| compound | symmetry | system | theory | remark | result | experiment |
|---|---|---|---|---|---|---|
| LiInW2O8 | C2/c | Na substituting for Li, 1 in 4 | HSE06 | - | computed maximum gap around the Fermi energy 4.649 eV; computed HOMO-LUMO energy gap ΔE$_{HL}$ 4.649 eV | - |
| Ga₄S₂SeTe | - | Br_Se center in a sheet, 1/4 substitution | AM05 | - | computed maximum gap around the Fermi energy 1.573 eV; computed HOMO-LUMO energy gap ΔE$_{HL}$ 0.000 eV | - |
| Ga$_{7}$PAs$_{4}$Sb$_{2}$ | Imm2, no. 44 | - | HSE06 | - | computed maximum gap around the Fermi energy 0.911 eV; computed HOMO-LUMO energy gap ΔE$_{HL}$ 0.911 eV | - |
| In$_{4}$GaAl$_{2}$As$_{7}$ | P1, no. 1 | neutral As-site vacancy (site 3 of 7), simulation box of 28 atoms | PBEsol | - | computed maximum gap around the Fermi energy 0.296 eV; computed HOMO-LUMO energy gap ΔE$_{HL}$ 0.000 eV | - |
| Al16P10SiAs5 | Cc | far pair | HSE06 | - | computed maximum gap around the Fermi energy 2.014 eV; computed HOMO-LUMO energy gap ΔE$_{HL}$ 0.000 eV | - |
| CsRbAu$_{2}$ | Fm-3m, no. 225 | Ba-on-Cs substitution, site fraction 1/8 | HSE06 | - | computed maximum gap around the Fermi energy 0.677 eV; computed HOMO-LUMO energy gap ΔE$_{HL}$ 0.000 eV | - |
| Y$_{2}$Sc$_{3}$InN$_{6}$ | Pmmm, no. 47 | Ge-on-In substitution, site fraction 1/4 | HSE06 | - | computed maximum gap around the Fermi energy 1.522 eV; computed HOMO-LUMO energy gap ΔE$_{HL}$ 0.000 eV | - |
| Na$_{2}$InRhO$_{4}$ | P2/m, no. 10 | - | PBEsol | - | computed maximum gap around the Fermi energy 0.986 eV; computed HOMO-LUMO energy gap ΔE$_{HL}$ 0.986 eV | - |
| TiMo$_{4}$S$_{8}$Se$_{2}$ | - | 2D slab | HSEsol | - | computed maximum gap around the Fermi energy 1.095 eV; computed HOMO-LUMO energy gap ΔE$_{HL}$ 0.315 eV | - |
| KLaIn$_{2}$Cl$_{6}$ | R3, no. 146 | - | SOGGA11 | - | computed maximum gap around the Fermi energy 3.022 eV; computed HOMO-LUMO energy gap ΔE$_{HL}$ 3.022 eV | - |
| Ga$_{8}$P$_{5}$As$_{3}$ | R3m, no. 160 | neutral P-site vacancy (site 5 of 5), simulation box of 48 atoms | HSE06 | doubtful | computed maximum gap around the Fermi energy 0.424 eV | - |
| Zr2TiGeO8 | C222 | neutral Zr-on-Ti antisite, 48-atom cell | HSE06 | - | computed maximum gap around the Fermi energy 4.596 eV; computed HOMO-LUMO energy gap ΔE$_{HL}$ 4.596 eV | - |
| 8H-SiC | - | Br-on-C substitution (site 3 of 4), Br doping level: 3.12% | HSE06 | - | computed maximum gap around the Fermi energy 1.819 eV; computed HOMO-LUMO energy gap ΔE$_{HL}$ 0.000 eV | undoped SiC (8H, P63mc): band gap 2.86 eV (indirect, exciton gap) |
| chalcopyrite CuAlTe$_{2}$ | - | Ag-on-Al substitution, Ag doping level: 6.25% | AK13 | - | computed maximum gap around the Fermi energy 1.901 eV; computed HOMO-LUMO energy gap ΔE$_{HL}$ 0.000 eV | undoped CuAlTe2 (I-42d): band gap 2.06 eV |
| ScGa$_{5}$Al$_{2}$N$_{8}$ | Cm, no. 8 | neutral N-site vacancy (site 1 of 8), simulation box of 32 atoms | HSE06 | - | computed maximum gap around the Fermi energy 1.281 eV; computed HOMO-LUMO energy gap ΔE$_{HL}$ 0.874 eV; total spin moment per cell 1 Bohr magnetons; largest atomic spin magnetic moment 0.105 Bohr magnetons | - |
| InSbO3 | R3m | Pb substituting for Sb, 1 in 7 | DD-r2SCANH | - | computed maximum gap around the Fermi energy 3.074 eV; computed HOMO-LUMO energy gap ΔE$_{HL}$ 2.115 eV; total spin moment per cell 1 Bohr magnetons; largest atomic spin magnetic moment 0.157 Bohr magnetons | - |
| SiSSe | Cmmm | Sn substituting for Si, 1 in 8 | DSH | - | computed maximum gap around the Fermi energy 3.506 eV; computed HOMO-LUMO energy gap ΔE$_{HL}$ 3.506 eV | - |
| HfGeO4 | I41/a | Mg substituting for Hf, 1 in 4 | LDA | - | computed maximum gap around the Fermi energy 4.148 eV; computed HOMO-LUMO energy gap ΔE$_{HL}$ 0.000 eV | - |
| In$_{3}$Ga$_{2}$Al$_{3}$P$_{8}$ | Cm, no. 8 | Ru-on-Ga substitution (site 1 of 2), site fraction 1/4 | HSE06 | doubtful: a missing or small moment may come from starting with too little spin, or none | computed maximum gap around the Fermi energy 0.348 eV; computed HOMO-LUMO energy gap ΔE$_{HL}$ 0.000 eV; total spin moment per cell 0.000 Bohr magnetons; largest atomic spin magnetic moment 0.000 Bohr magnetons | - |
| SnGe$_{2}$Si$_{3}$N$_{8}$ | R3m, no. 160 | neutral Ge-on-Si antisite defect, simulation box of 28 atoms | CAM-B3LYP+SOC | - | computed maximum gap around the Fermi energy 6.884 eV; computed HOMO-LUMO energy gap ΔE$_{HL}$ 6.884 eV | - |
| MgCd$_{4}$Zn$_{2}$Te$_{7}$ | Imm2, no. 44 | neutral Mg-on-Zn antisite defect (site 1 of 2), simulation box of 28 atoms | HSE06 | - | computed maximum gap around the Fermi energy 1.922 eV; computed HOMO-LUMO energy gap ΔE$_{HL}$ 1.922 eV | - |
| Cd$_{3}$ZnS$_{2}$Se$_{2}$ | Cmm2, no. 35 | - | r2SCAN | - | computed maximum gap around the Fermi energy 1.365 eV; computed HOMO-LUMO energy gap ΔE$_{HL}$ 1.365 eV | - |
| Al$_{2}$TaNbO$_{8}$ | C2, no. 5 | neutral O-site vacancy (site 1 of 4), simulation box of 24 atoms | HSE06 | - | computed maximum gap around the Fermi energy 2.432 eV; computed HOMO-LUMO energy gap ΔE$_{HL}$ 1.921 eV | - |
| monoclinic WO3 | P21/c | Bi substituting for W (site 2 of 2), 1 in 8 | HSE06 | - | computed maximum gap around the Fermi energy 2.575 eV; computed HOMO-LUMO energy gap ΔE$_{HL}$ 0.000 eV | WO3 (P21/c): band gap 2.6 eV (n-type) |